{"compound": "tetragonal Mg1 O4 Sn3", "space_group": "#107", "method": "SevenNet-0 (machine-learned potential)", "remark": "doubtful: it includes the strain energy of another functional's geometry", "heat of formation [eV/atom]": -1.52}
{"compound": "zinc-blende CdS", "space_group": "#216", "measured": "volume 24.81 Å³/atom (diffraction)", "method": "PET-OMat-S (machine-learned potential)", "V/N [Å³ per atom]": 26.1}
{"compound": "Kr", "space_group": "P63/mmc", "system": "at 1 GPa", "measured": "Kr (solid, Fm-3m) at ambient pressure: band gap 11.61 eV", "method": "LDA", "calculated energy gap [eV]": 6.94}
{"compound": "tetragonal Bi2 O2 Te1", "space_group": "#139", "measured": "a = 3.98, c = 12.7 Å (tetragonal layered)", "method": "HSE06", "unit-cell parameter a [angstrom]": 3.971, "lattice constant c [angstrom]": 12.71, "D_calc [g/cc]": 9.569, "average nearest-neighbor distance [angstrom]": 2.550, "minimum distance from Te to its nearest neighbors [angstrom]": 3.422, "distance from Te to its farthest first-shell neighbor [angstrom]": 4.400}
{"compound": "tetragonal La1 Nb1 S4", "space_group": "#88", "method": "r2SCAN", "heat of formation [eV/atom]": -1.59}
{"compound": "Ba4PtSI2", "space_group": "P2/m", "method": "MACE-MPA-0 (machine-learned potential)", "V/N [Å³ per atom]": 39.7}
{"compound": "orthorhombic Fe1 Mg2 O4", "space_group": "#65", "system": "120° spiral spin structure", "method": "PBEsol", "DOS near EF (about ±0.4 eV) [states/eV per atom]": 0.469, "largest local magnetic moment (spin contribution) [Bohr magnetons]": 1.749}
{"compound": "ZrMoWO8", "space_group": "Cm", "system": "at 3 GPa", "method": "PBEsol", "D_calc [g/cc]": 5.627, "average nearest-neighbor distance [angstrom]": 1.799, "minimum distance from Zr to its nearest neighbors [angstrom]": 2.043, "distance from Zr to its farthest first-shell neighbor [angstrom]": 2.105, "dilatation ΔV/V [%]": -19.01}
{"compound": "monoclinic Ge1 S2 Se2 W1", "space_group": "#12", "method": "rVV10", "V/N [Å³ per atom]": 22.2}
{"compound": "tetragonal Ba1 Cl4 Sr1", "space_group": "#123", "system": "(110) in-plane biaxial strain of +0.8%", "method": "r2SCAN", "V/N [Å³ per atom]": 31.0}
{"compound": "CsCl-type RhIn", "space_group": "#221", "system": "uniaxial strain ε = +0.5% along [111]", "method": "HSE06", "DOS near EF (about ±0.2 eV) [states/eV per atom]": 0.343, "avg. Fermi velocity vF [10⁵ m/s]": 7.734}
{"compound": "monoclinic Mn1 Nb2 Te4", "space_group": "#12", "system": "moments aligned ↑↑↓", "method": "WC", "net magnetization [μB/atom]": 0.20}
{"compound": "rhombohedral S1 Sc2 Te1", "space_group": "#166", "method": "PBEsol+SOC", "calculated energy gap [eV]": 0.00}
{"compound": "rhombohedral K1 N3", "space_group": "#166", "method": "PBEsol", "Debye characteristic temperature from elastic data [K]": 207.8}
{"compound": "rhombohedral Pd1 Pt2 Sb2", "space_group": "#166", "system": "uniaxial strain ε = +2% along [11-20]", "method": "LDA", "calculated energy gap [eV]": 0.00}
{"compound": "Cd2TeSO8", "space_group": "P-4m2", "system": "on the lattice of Mg2TeSO8", "method": "r2SCAN", "calculated lowest direct bandgap [eV]": 3.870}